{"compound": "BaLuMn2O6", "space_group": "P4/mmm", "method": "DFT-PBEsol", "remark": "without LO-TO splitting", "maximum zone-center phonon frequency (no LO-TO splitting) [1/cm]": 686}
{"compound": "In2O", "space_group": "R-3m", "method": "rev-vdW-DF2", "remark": "doubtful: it relaxed to a cell whose proportions differ from the given one's by over 8%", "formation energy [eV atom⁻¹]": -0.8}
{"compound": "Pt₂Ta₂GeSi", "space_group": "Pmc2₁", "system": "lattice parameters set to Ta₂Ni₂GeSi values", "method": "DFT-r2SCAN", "density of states within about 0.4 eV of the Fermi energy [states/eV per atom]": 0.434}
{"compound": "CuAl3P2Te2", "space_group": "P-4m2", "method": "MS2", "remark": "doubtful: it includes the strain energy of another functional's geometry", "formation energy [eV atom⁻¹]": -0.5}
{"compound": "CuAg₉", "space_group": "P4/m", "system": "-1.5% isotropic strain within the (100) plane", "method": "GFN1-xTB (tight binding)", "energy relative to the unstrained structure [meV/atom]": 2.356, "avg. in-plane stress (+ = tension) [GPa]": -1.384}
{"compound": "SnPt₂Si₂", "space_group": "P6₃/mmc", "method": "HSE03+SOC", "mean atomic volume [Å^3/atom]": 17}
{"compound": "WS₂", "space_group": "P-6m2", "system": "+1.5% isotropic strain within the (0001) plane", "measured": "unstrained WS2 (R3m): volume = 17.74 Å³/atom (diffraction)", "method": "r²SCAN+D3(BJ)", "mean atomic volume [Å^3/atom]": 19}
{"compound": "Ti2Mo8AlNi", "space_group": "P-1", "system": "at 3 GPa", "method": "DFT-r2SCAN", "a [angstrom]": 5.029, "lattice parameter b [angstrom]": 6.344, "cell parameter along the c axis [angstrom]": 6.812, "density [g/cm^3]": 8.739, "mean NN distance [angstrom]": 2.615, "minimum first-shell distance around Al [angstrom]": 2.709}
{"compound": "Rb2SiH6", "space_group": "Fm-3m", "method": "DFT-HSE06", "calculated energy band gap [eV]": 3.2}
{"compound": "stillwellite-type PbBPO₅", "system": "under 1.5 GPa", "measured": "PbBPO5 (P3121) at ambient pressure: volume = 11.55 Å³/atom (diffraction)", "method": "DFT-HSE06", "mean atomic volume [Å^3/atom]": 12}
{"compound": "Sr₂Pd₄As₃Pb", "space_group": "P-4m2", "system": "-2.25% isotropic strain within the (110) plane", "method": "DFT-r2SCAN", "ε_zz (z normal to the (110) plane) [%]": 3.049}
{"compound": "Ga₂Y₂Ge₂N", "space_group": "I4/mmm", "method": "DFT (LDA)", "density of states within about 0.2 eV of the Fermi energy [states/eV per atom]": 0.389}
{"compound": "AlPd₂Y", "space_group": "P6₃/mmc", "method": "DFT-PBEsol", "density of states within about 0.2 eV of the Fermi energy [states/eV per atom]": 0.560}
{"compound": "Al₆Co₅", "space_group": "Immm", "system": "under uniaxial strain of -0.8% in the [100] direction", "method": "r²SCAN-L", "density of states within about 0.4 eV of the Fermi energy [states/eV per atom]": 0.438}
{"compound": "Li3BiSe4", "space_group": "I4/mmm", "method": "HSEsol", "density of states within about 0.2 eV of the Fermi energy [states/eV per atom]": 0.539}
{"compound": "NbMoAs₃", "space_group": "C2/m", "system": "-1.6% isotropic strain within the (100) plane", "method": "DFT-PBEsol", "density of states within about 0.2 eV of the Fermi energy [states/eV per atom]": 0.484, "energy relative to the unstrained structure [meV/atom]": 7.616, "avg. in-plane stress (+ = tension) [GPa]": -4.396}